DFT results

Hf4C3S in R-3m, neutral hydrogen interstitial (H_{i}), 32-atom cell | DFT-r2SCAN | greatest distance moved by any host atom 0.275 Å
Sn5PbSe6 in C2/m, (010)-oriented surface, 6.3 Å film | HSEsol+SOC | calculated Eg 0.00 eV
InZnAgTi in P4mm, (110)-oriented surface, 6.3 Å film | DFT-r2SCAN | average nearest-neighbour interatomic distance 2.745 Å | distance between the top and bottom atomic planes of the slab 4.669 Å | separation of the closest pair of atoms 2.646 Å
spinel magnesium orthosilicate, manganese dopant on a magnesium site (Mn_{Mg}), 1 in 16 | DFT-r2SCAN | total magnetic moment per cell 5 Bohr magnetons | maximum local spin moment 4.318 Bohr magnetons
GaCoFe4 in P4/mmm | DFT-PBEsol | mean density of states in a window of roughly ±0.2 eV centred on EF 1.020 states/eV per atom | DOS spin polarization near EF -40.01 % | VRH shear modulus G 78.05 GPa | modulus of elasticity (Hill average) 205.5 GPa | second-order elastic constant C11 226.8 GPa | second-order elastic constant C12 143.0 GPa
platinum monoboride in R-3m, chlorine dopant on a boron site (Cl_{B}), 1 in 14 | r²SCAN+SOC | ΔE_sub 3.74 eV
CuAu-type IrNb, palladium dopant on an iridium site (Pd_{Ir}), 1 in 16 | DFT-r2SCAN | lattice parameter a 2.857 Å | c lattice constant 3.883 Å | average of the 12 shortest interatomic distances from the doping site 2.845 Å | atomic volume change ΔΩ/Ω0 0.126 %
GaAlAs2 in P-3m1, Si substituting for Ga, 1 in 9 | DFT-PBEsol | ΔE_sub 0.30 eV
Zn2RuLa4 in C2/m, palladium dopant on a ruthenium site (Pd_{Ru}), 1 in 4 | DFT-PBEsol | ΔE_sub -0.62 eV
ε-InSe in P-6m2 | r²SCAN+D3(BJ) | lattice parameter a 4.024 Å | c lattice constant 16.88 Å | density ρ 5.439 g cm⁻³ | average nearest-neighbour interatomic distance 2.645 Å | mean interlayer d-spacing 8.440 Å; vs measured: a = 4.005, c = 16.64 Å (X-ray diffraction); InSe (phase not stated): density 5.55 g/cm³
Co8MoNb2Ta in P3m1, rhodium dopant on a cobalt site (Rh_{Co}) (site 2 of 4), 1 in 24 | BEEF-vdW | mean density of states in a window of roughly ±0.4 eV centred on EF 1.463 states/eV per atom | DOS spin polarization near EF -6.68 % | total magnetic moment per cell 10.14 Bohr magnetons | maximum local spin moment 0.835 Bohr magnetons
Ga2ZnRh4Mg in P4/mmm, cobalt dopant on a zinc site (Co_{Zn}), 1 in 4 | r²SCAN+rVV10 | mean density of states in a window of roughly ±0.4 eV centred on EF 0.335 states/eV per atom | DOS spin polarization near EF -13.82 % | total magnetic moment per cell 3.165 Bohr magnetons | maximum local spin moment 2.350 Bohr magnetons
AlScGa2O6 in R3 | MACE-MPA-0 (machine-learned potential) | ΔEf -2.67 eV atom⁻¹
Hf2ScN3 in P-3m1, bismuth dopant on a hafnium site (Bi_{Hf}), 1 in 8 | optB86b-vdW | mean density of states in a window of roughly ±0.4 eV centred on EF 0.257 states/eV per atom
BiK2RbI6 in R3, strontium dopant on a potassium site (Sr_{K}) (site 1 of 2), 1 in 8 | DFT-PBEsol | total magnetic moment per cell 1 Bohr magnetons | maximum local spin moment 0.142 Bohr magnetons
Ti3ZrTe8 in R-3m, 2D sheet, 2 layers | DFT-r2SCAN (remark: doubtful) | mean density of states in a window of roughly ±0.2 eV centred on EF 0.295 states/eV per atom
Cu7Zn2 in P-62m, neutral Cu vacancy (11-fold site), 27-atom cell | DFT-r2SCAN | mean density of states in a window of roughly ±0.4 eV centred on EF 0.286 states/eV per atom
Al3CrLa3Ge2 in P-62m, (10-10)-oriented surface, 6.2 Å film | DFT-r2SCAN | magnetic moment per atom 0.47 μB/atom
Co4Fe3, (001) slab, about 10 Å thick ({100} on the underlying cubic axes), with Pd for the outermost Co | vdW-DF-cx+SOC | WF 5.02 eV
sodium nickelate in Pmmn, (010)-oriented surface, 6.8 Å film | DFT-PBEsol | maximum local spin moment 0.374 Bohr magnetons
Zn2ZrHf5P2 in Cm | PET-OMAD-S (machine-learned potential) | V/N 18.8 Å3/atom
NiCo5PdPt5 in Cm | DFT-r2SCAN (remark: doubtful: the cells may be in different spin or electronic states, so their differences needn't come from the stated change) | V/N 13.3 Å3/atom
AlGaSe3 in C2/m, 2D sheet, 1 layer | PBEsol+D3(BJ) | calculated smallest direct gap 1.840 eV
hafnium monosulfide in I41md, (100)-oriented surface, 11.8 Å film | HSEsol | conduction band minimum below the vacuum level 4.03 eV